1. TiNb2 (Cmcm): r2SCAN formation energy from the elements 0.04 eV per atom
2. La$_2$SiI (P6$_3$/mmc): r2SCAN volume 33.7 Å3/atom
3. cubic perovskite CsGeCl$_3$: HSE06 calculated minimum vertical gap between the valence and conduction bands 1.26 eV
4. Li$_2$TbGa (Fm-3m): the learned potential PET-OMat, at its own relaxed structure and not DFT's volume V after geometry optimisation with a machine-learned force field 18.10 Å3/atom, E$_f$ (MLIP energies, MLIP-relaxed geometries) -0.264 eV per atom, ΔE$_{MLIP}$ vs. competing phases (all phases MLIP-relaxed) 50 meV/atom
5. RhSi$_3$As$_3$ (Cm): r2SCAN+rVV10 frequency of the lowest Γ-point optical mode 146 cm-1, maximum zone-center phonon frequency with LO-TO splitting 467 cm-1
6. CsCu$_3$O$_2$ (P-3m1): r2SCAN+rVV10 pressure derivative of the average refractive index (dn/dP) 43.96 10⁻³ per GPa, largest stress-optical coefficient 36 per TPa, maximum M$_2$ (longitudinal acoustic mode) 103.56 10⁻¹⁵ s³/kg, max. Brillouin FOM (n⁷p²/ρv) 937.4 10⁻⁹ m² s/kg
7. AuSb$_8$Te (R-3m): r2SCAN integrated solar absorptance A$_{sol}$ of an optically flat surface 11 %, plasmonic quality factor −ε$_1$/ε$_2$ at 633 nm 2.59, optical reflectivity at a wavelength of 633 nm 90 %, visible light transmittance of a film 10 nm thick 17 %, polarization contrast in reflectance at 633 nm 3 points, average interband ε$_2$ from 800 to 2500 nm 82.0
8. WB (Pnma), compare: structure: RPBE volume V from the Hammer–Hansen–Nørskov functional (RPBE) 10.65 Å3/atom, RPBE enthalpy of formation ΔH$_f$ at 0 K -0.333 eV per atom [expt.: WB (I41/amd): volume = 10.27 Å³/atom (diffraction); WB (α, tetragonal Bg α-MoB-type, I41/amd): formation enthalpy = -63 kJ/mol (298 K)]